## B4 Mn3 (C2/m)
r²SCAN results
density of states N(E) averaged over approximately EF ± 0.4 eV: 0.303 states/eV per atom
spin polarization near the Fermi level: 3.43 %
maximum local spin moment: 2.526 Bohr magnetons
measured: B4 Mn3 (orthorhombic, Immm): ordered moment = 2.92 μB (for Mn, 4.2 K, Mn I site)

## Al8 Cu2 Ni3 Rh3 (P4/mmm), neutral Rh-on-Al antisite defect (RhAl) (14-fold site), 32-atom cell
r²SCAN results
average outward breathing displacement of the defect's nearest neighbours: 0.038 Å
maximum change in position of a host atom: 0.168 Å

## Al1 Se2 Y3 (Immm)
GGA-PBEsol results
K0: 72 GPa

## S1 Se4 Te1 Ti3 (Cm)
HSE06+D3(BJ) results
theoretical bandgap: 0.00 eV

## ordered GaTe₀.₅Se₀.₅ (C2/m), atomically thin sheet, 3 layers
r2SCAN+rVV10 results
theoretical smallest direct gap: 1.190 eV
measured: GaTe0.5Se0.5 (alloy, monoclinic, C2/m): band gap = 1.8 eV (nanostructure, photoluminescence)

## LaY11Ta4O28 (C2/m)
HSE results
theoretical max. energy gap near EF: 5.241 eV
theoretical energy separation between the highest filled and lowest empty states: 5.241 eV

## Ir1 Ni1 Si1 (F4̄3m), Sb substituting for Si (SbSi), 1 in 8
SOGGA results
substitution energy: 2.36 eV

## Ba1 Ca1 Ga1 (P4/nmm), neutral interstitial O atom (Oᵢ), 24-atom cell
BEEF-vdW results
density of states N(E) averaged over approximately EF ± 0.4 eV: 1.181 states/eV per atom

## Ag1 Ca1 Sr1(110) surface (C2/m), 4.0 Å film
GGA-PBEsol results
workfunction: 2.62 eV

## Cu1 Sb2 Sn1(110) surface (I4̄2d), 4.3 Å film
LDA results
remark: doubtful: it includes the strain energy of another functional's geometry
E_surf: 0.59 J/m²

## S1 Sc1 Zr3 (Pm3̄m)
GGA-PBEsol results
volume: 22.5 Å³ per atom

## ordered Mg₀.₂₅Cd₀.₂₅Hg₀.₅Te(112̄0) surface (R3m), 11.5 Å film
GGA-PBEsol results
ionisation energy: 5.13 eV

## full-Heusler Ba₂AuSb(110) surface, 8.6 Å film
PBEsol+D3 results
E_vac − E_CBM: 2.79 eV

## CdI3 (C2)
r2SCAN+D3(BJ) results
theoretical max. energy gap near EF: 2.171 eV
theoretical energy separation between the highest filled and lowest empty states: 2.171 eV

## Cd5ZnS6 (Pm), neutral Cd interstitial, 24-atom cell, from the pure elements
GGA-PBEsol results
ΔEf: 2.71 eV

## Ce1 Rh2 Sn2(100) surface (P4/nmm), 8.8 Å film
GGA-PBEsol results
density of states N(E) averaged over approximately EF ± 0.2 eV: 1.438 states/eV per atom
spin polarization near the Fermi level: 19.27 %
maximum local spin moment: 0.185 Bohr magnetons

## ordered Cs₀.₅Rb₀.₅CO (Cmcm)
vdW-DF-C09 results
electron effective mass m*: 0.57 m₀

## Ca2 O4 V1 (Pbam)
r²SCAN results
enthalpy of formation: -3.04 eV/atom

## wolframite-type nickel(II) molybdate, Zr substituting for Ni (ZrNi), 1 in 4
HSE results
remark: not the ground state; doubtful: it includes the strain energy of another functional's geometry
substitution energy: -4.72 eV

## Cu1 O4 Y2(110) surface (Cmce), 9.8 Å film
GGA-PBEsol results
E_vac − E_CBM: 4.46 eV

## Cu1 Ge2 O7 Sr2(100) surface (P4̄2₁m), 12.4 Å film
HSE results
E_surf: 1.08 J/m²

## Al1 Mg2 S8 Ti3 (R3̄m), neutral missing S atom (VS) (next to 1 Al, 1 Mg and 2 Ti), 28-atom cell
GGA-PBEsol results
density of states N(E) averaged over approximately EF ± 0.4 eV: 0.530 states/eV per atom
spin polarization near the Fermi level: 26.51 %
net spin magnetization integrated over the cell: 4.521 Bohr magnetons
maximum local spin moment: 0.605 Bohr magnetons

## Co1 Rh3 Ru3(112̄0) surface (R3m), 4.0 Å film
r²SCAN results
remark: doubtful
E_surf: 2.65 J/m²

## In2 N1 P1 (P3m1), Si substituting for In (SiIn) (site 2 of 6), 1 in 18
N12 results
remark: doubtful: it includes the strain energy of another functional's geometry
substitution energy: -1.51 eV

## SrMg6Ge2 (P4/mmm), Ga substituting for Ge, 1 in 8
r²SCAN results
density of states N(E) averaged over approximately EF ± 0.4 eV: 0.305 states/eV per atom

## Ag1 Au1 Ca2 (Fm3̄m), neutral missing Ag atom (VAg), 32-atom cell, from the pure elements
r2SCAN+SOC results
ΔEf: 0.44 eV

## InGa3As3Sb (Pm)
HSE results
theoretical energy separation between the highest filled and lowest empty states: 0.072 eV

## Pt1 Sc2 Sn1(110) surface (P4/mmm), 9.3 Å film
vdW-DF results
density of states N(E) averaged over approximately EF ± 0.2 eV: 0.469 states/eV per atom

## Nb1 Ta4 Te4 (I4/m)
HSE results
density of states N(E) averaged over approximately EF ± 0.4 eV: 0.429 states/eV per atom

## Cu2ZnSiS2Se2 (Fmm2), Ga substituting for Si, 1 in 4
r²SCAN results
cell parameter a: 7.516 Å
unit-cell edge length b: 7.673 Å
cell parameter along the c axis: 10.89 Å
average distance from the dopant site to its 4 nearest neighbors: 2.343 Å
change in average atomic volume: 0.873 %

## Au1 Cu4 Ga3 Y2 (P4̄m2), neutral missing Ga atom (VGa) (5-fold site), 30-atom cell
r²SCAN results
density of states N(E) averaged over approximately EF ± 0.4 eV: 0.502 states/eV per atom

## ordered Na₀.₈Li₀.₂I (R3̄m), neutral missing I atom (VI) (site 1 of 3), 30-atom cell
HSE results
theoretical max. energy gap near EF: 2.980 eV
theoretical energy separation between the highest filled and lowest empty states: 0.434 eV
net spin magnetization integrated over the cell: 1 Bohr magnetons
maximum local spin moment: 0.032 Bohr magnetons